Calculated properties

Compound & Symmetry & Case & Theory & Remark & Result & experiment \\
\hline
Co$_{21}$Zn$_2$C$_6$ & Fm$\bar{3}$m & - & GGA-PBEsol & - & formation energy 0.03 eV per atom & - \\
ThRuZnH$_2$(10$\bar{1}$1) slab & P6$_3$/mmc & - & GGA-PBEsol & - & work function 3.46 eV & - \\
CoGa$_2$ & P4/mmm & - & r²SCAN & - & largest atomic moment 0.07 μB; magnetisation 0.02 T; size of the spin polarisation at Fermi level 4 % & - \\
RaGa$_4$O$_7$ & P6$_3$/m & - & HSE & - & calculated band gap 4.69 eV & - \\
Ag$_3$SbSe$_4$ & I$\bar{4}$2m & - & the study of doping limits (r²SCAN+rVV10, against HSE06's band edges) & - & n-type doping limit below the conduction-band bottom 0.09 eV & - \\
ordered Mg$_{0.75}$Zn$_{0.25}$Te & P$\bar{4}$3m & - & DD-r²SCANH with spin-orbit coupling & - & excess of the least direct gap over the band gap by DD-r2SCANH 0.00 eV & - \\
Cs$_8$TaNbAs$_2$S$_6$ & R3 & - & HSE06+D3 & - & formation energy -1.17 eV per atom & - \\
Mg6TiO8 & Fm-3m & neutral O vacancy, O-rich & HSE & - & formation energy 6.63 eV & - \\
BaSc$_3$Ru$_2$Ge & I4/mmm & - & r²SCAN & - & formation energy -0.43 eV per atom & - \\
Ba2Te3Se3 & Cm & - & HSE & - & calculated band gap 1.71 eV & - \\
Pb$_3$TaF$_{11}$ & Fmmm & - & r²SCAN+rVV10 & - & net magnetic moment 0.00 μB per atom & - \\
KAgSe & P6$_3$/mmc & - & r²SCAN & - & net magnetic moment 0.00 μB per atom & - \\
Hf8C4N3 & C2/m & (010) surface & r²SCAN+rVV10 & - & surface energy 2.15 J/m² & - \\
Y$_3$Sc$_2$Ga$_3$O$_{12}$ garnet & - & - & r²SCAN & - & formation energy -3.26 eV per atom & - \\
Ba$_7$Ta$_6$O$_{21}$ & P6$_3$/mmc & - & r²SCAN+rVV10 & - & volume 14.2 Å³ per atom & - \\
Na$_3$BiO$_4$ & P2/c & - & r²SCAN+rVV10 & - & net magnetic moment 0.00 μB per atom & - \\
Y2Ge5 & Pmmn & (112) surface & PET-MAD, on structures that it relaxed and DFT didn't & on (112), O next to Y, H to Ge & energy of H2O's fragments side by side by a learned potential, which relaxed the structures -1.28 eV & - \\
NiMnF$_8$ & Imm2 & start: r²SCAN & spin-polarised G0W0@r²SCAN & - & margin from the conduction edge up to the lowest empty d level by G0W0 from r2SCAN 0.00 eV & - \\
PbMg$_6$Se$_8$ & Fm$\bar{3}$m & - & r²SCAN+rVV10 & - & density 4.97 g/cm³; cohesive energy 3.56 eV/atom; states at Fermi level 0.057 per eV per atom & - \\
ZrGa & I4$_1$/amd & - & revTPSS & - & volume 18.9 Å³ per atom & volume = 19.20 Å³/atom (diffraction) \\
Ba$_8$Hf$_3$Ta$_4$O$_{24}$ & I4/mmm & - & r²SCAN & - & net magnetic moment 0.00 μB per atom & - \\
Ir$_3$In$_6$Te(100) slab & Fmm2 & - & r²SCAN & - & work function 4.24 eV & - \\
Pd$_5$Pb$_2$Ge & Pbam & - & r²SCAN & - & net magnetic moment 0.00 μB per atom & - \\
Ti$_3$N(11$\bar{2}$3) slab & R$\bar{3}$c & - & r²SCAN & - & work function 4.04 eV & - \\